Simulation summary

DFT (r2SCAN) gives Ag3Pt2Sc3 [P-62m] a cell parameter a of 7.297 angstrom, a c of 3.270 angstrom, a mass density of 9.344 g/cm3, a mean nearest-neighbour (NN) spacing of 2.770 angstrom and a mean separation ⟨d⟩ between scandium and its 12 closest neighbors of 3.006 angstrom.
DFT-PBEsol gives NiSr2RaO5 [Immm] a cell parameter a of 3.854 angstrom, a cell parameter along the b axis of 5.909 angstrom, a c of 11.42 angstrom, a mass density of 6.898 g/cm3, a mean nearest-neighbour (NN) spacing of 2.147 angstrom and a mean separation ⟨d⟩ between nickel and its 6 closest neighbors of 1.935 angstrom.
DFT (r2SCAN) predicts that Al2Mo5W [P-4m2] has a cell parameter a of 4.940 angstrom and a c of 4.972 angstrom.
DFT (r2SCAN) predicts that CuNiCo2 [I-4m2] has a cell parameter a of 3.630 angstrom and a c of 6.630 angstrom.
DFT-PBEsol predicts that a (001) thin film of In6Ir4Ba (about 10 Å thick (on the ordered crystal's own axes)) has a cell parameter a of 6.990 angstrom, a mean nearest-neighbour (NN) spacing of 2.673 angstrom and a thickness between the outermost atoms of 8.859 angstrom.
DFT (r2SCAN) gives Ga4Ag8LaCa11 [I4/mmm] a cell parameter a of 7.299 angstrom and a c of 22.55 angstrom.
DFT (r2SCAN) gives SnCuZr [Pnma] a cell parameter a of 6.706 angstrom, a cell parameter along the b axis of 4.323 angstrom, a c of 7.722 angstrom, a mass density of 8.114 g/cm3, a mean nearest-neighbour (NN) spacing of 2.690 angstrom and a separation of the closest pair of atoms of 2.554 angstrom. As measured, SnCuZr (Pnma) has a = 6.628 Å (experimental cell quoted from ICSD 190123, on the paper's own axes).
DFT-PBEsol predicts that a Mn dopant on a Co site (site 1 of 2) in Co3Ru7 [P-6m2] (11.1% Mn) (remark: doubtful) has a cell parameter a of 2.652 angstrom, a c of 20.58 angstrom, an average distance from the dopant site to its 12 nearest neighbors of 2.595 angstrom and a change in average atomic volume of 0.046 %.
DFT (r2SCAN) predicts that a Te dopant on a Bi site in Y4Sb3Bi [Pm-3m] (1 in 4) has a cell parameter a of 6.227 angstrom, an average distance from the dopant site to its 6 nearest neighbors of 3.136 angstrom and a change in average atomic volume of -0.578 %.
DFT (r2SCAN) predicts that ZrRhAs [F-43m] has a cell parameter a of 6.075 angstrom, a mass density of 7.971 g/cm3, a mean nearest-neighbour (NN) spacing of 2.631 angstrom and a separation of the closest pair of atoms of 2.631 angstrom.
DFT (r2SCAN) predicts that a Sb dopant on a Ge site in Zn2Mg2BaGe2 [R-3m] (1 in 8) has a cell parameter a of 4.535 angstrom, a c of 26.28 angstrom, an average distance from the dopant site to its 7 nearest neighbors of 2.968 angstrom and a change in average atomic volume of 2.267 %.
DFT (r2SCAN) predicts that Cd substituting for Sc (site 2 of 2) in Sc2TaNbO8 [P2] (1 in 4) has a cell parameter a of 4.861 angstrom, a cell parameter along the b axis of 5.750 angstrom, a c of 5.149 angstrom, an average distance from the dopant site to its 6 nearest neighbors of 2.245 angstrom and a change in average atomic volume of 2.392 %.
DFT (r2SCAN) gives Bi2Au3Mg8 [Cmmm] a cell parameter a of 9.051 angstrom, a cell parameter along the b axis of 14.60 angstrom, a c of 4.529 angstrom, a mass density of 6.677 g/cm3, a mean nearest-neighbour (NN) spacing of 2.815 angstrom and a separation of the closest pair of atoms of 2.781 angstrom.
DFT-PBEsol gives Li2ScMnSe4 [P2/m] a cell parameter a of 6.434 angstrom, a cell parameter along the b axis of 3.742 angstrom and a c of 6.639 angstrom.
DFT (r2SCAN) gives Se substituting for S (site 2 of 3) in Rb2Ag4S3 [C2/m] (1 in 12) a cell parameter a of 18.13 angstrom, a cell parameter along the b axis of 4.315 angstrom, a c of 11.88 angstrom, an average distance from the dopant site to its 3 nearest neighbors of 2.649 angstrom and a change in average atomic volume of 0.794 %.
DFT (r2SCAN) predicts that a Nb dopant on a Hf site in Pd4HfSc3 [R-3m] (1 in 4) has a cell parameter a of 4.655 angstrom, a c of 22.95 angstrom, an average distance from the dopant site to its 8 nearest neighbors of 2.774 angstrom and a change in average atomic volume of -0.594 %.
DFT (r2SCAN) gives GaPdY2 [Fm-3m] a cell parameter a of 7.088 angstrom.
DFT (r2SCAN) gives Al8CoSc2 [P4/mmm] a cell parameter a of 4.093 angstrom and a c of 10.74 angstrom.
DFT (r2SCAN) predicts that ZnMnIn2F6 [Fm-3m] has a cell parameter a of 8.346 angstrom.
DFT (r2SCAN) predicts that Ni substituting for Pt in MgTiIrPt [I-4m2] (1 in 8) has a cell parameter a of 4.165 angstrom, a c of 6.870 angstrom, an average distance from the dopant site to its 12 nearest neighbors of 2.750 angstrom and a change in average atomic volume of -0.747 %.
DFT (r2SCAN) gives Si substituting for C (next to 1 Nb and 5 Ti) in Ti3Nb2C4 [C2/m] (1 in 12) a cell parameter a of 10.41 angstrom, a cell parameter along the b axis of 3.153 angstrom, a c of 7.603 angstrom, an average distance from the dopant site to its 6 nearest neighbors of 2.358 angstrom and a change in average atomic volume of 3.968 %.
DFT (r2SCAN) predicts that V substituting for Ti (next to 1 Rh and 12 Ti) in Ti5Rh [P4/mmm] (1 in 20) has a cell parameter a of 3.056 angstrom, a c of 10.37 angstrom, an average distance from the dopant site to its 13 nearest neighbors of 2.858 angstrom and a change in average atomic volume of -1.191 %.
DFT (r2SCAN) gives a Ga dopant on an Al site (next to 3 Ag and 9 Al) in Al2CuAg [P3m1] (1 in 18) a cell parameter a of 2.852 angstrom, a c of 8.579 angstrom, an average distance from the dopant site to its 12 nearest neighbors of 2.826 angstrom and a change in average atomic volume of 0.109 %.
hybrid DFT (HSE06) gives an Au dopant on a Si site in akimotoite (magnesium metasilicate) [R-3] (12.5% Au) a cell parameter a of 4.805 angstrom, a c of 13.62 angstrom, an average distance from the dopant site to its 6 nearest neighbors of 2.035 angstrom and a change in average atomic volume of 3.812 %.